First-principles data

At the an estimate of Ce³⁺'s light (PBEsol ΔSCF and a learned potential's force constants) level, β-Gd2B4O9 shows an estimated Stokes shift of Ce³⁺ of 0.30 eV and an estimated width of each of Ce³⁺'s two emission bands at 300 K of 226 meV.
According to r2SCAN+rVV10, a (10-10)-oriented Zn3Al2Te6 surface (space group R3) (remark: may be polar) has a surface energy of 0.53 J/m2.
At the HSE06 hybrid DFT level, MgGa2SnN4 (space group Pmn2_1) shows a calculated least direct gap of 2.60 eV and a calculated band gap with spin-orbit coupling of 2.60 eV.
According to r2SCAN meta-GGA, D03 V3Ga (treated as non-magnetic) has a volume of 13.4 Å³/atom.
At the r2SCAN+U level, GdMnO4 (space group I4_1/amd) shows a calculated least direct gap of 1.88 eV.
At the the study of a defect (r2SCAN, against HSE06's band edges) level, an aluminum interstitial defect (Al_i) in YTa7O19 (space group P-6c2) shows a defect's formation energy in mid-gap, under the growth that favours it of -3.30 eV and an interstitial's formation energy in mid-gap, from its element of -5.27 eV.
At the HSEsol level, Mg4TeSe3 (space group Pmn2_1) shows a calculated least direct gap of 3.38 eV, a density of 3.48 g/cm³ and an energy above competing phases of 26 meV/atom.
According to DFT-LDA, Ga2SnTe (space group I-42d) has a bulk modulus of 47 GPa.
According to G₀W₀@r2SCAN, SrBi2O6 (space group P-31m) (start: r²SCAN) has a least direct gap by G0W0 from r2SCAN of 3.33 eV and an excess of the least direct gap over the band gap by G0W0 from r2SCAN of 0.22 eV.
According to r2SCAN meta-GGA, Cu2CdGeTe3Se (space group Cm) has a volume of 27.2 Å³/atom.
At the r2SCAN+rVV10 level, the (11-2) surface of N6S5 (space group C2/c) shows a surface energy of 0.18 J/m2.
At the G₀W₀@r2SCAN level, Bi3InO6 (space group R-3) shows a calculated band gap by G0W0 of 3.57 eV.
According to r2SCAN meta-GGA, Ti4In2ON (space group P-3m1) has a volume of 14.3 Å³/atom.
According to r2SCAN+rVV10, NaInS2 (space group R-3m) has a volume of 20.6 Å³/atom. When NaInS2 (R-3m) is measured, the volume is 20.76 Å³/atom (diffraction).
According to G₀W₀@r2SCAN (with r2SCAN's spin-orbit coupling added), Ca3WO6 (space group P21/c) has a calculated least direct gap by G0W0 with spin-orbit coupling of 5.45 eV and a calculated excess of the least direct gap over the band gap by G0W0 with spin-orbit coupling of 0.21 eV.
At the r2SCAN meta-GGA level, a (114)-oriented Cu3Au4Al surface (space group I4/mmm) shows a surface energy of 1.11 J/m2.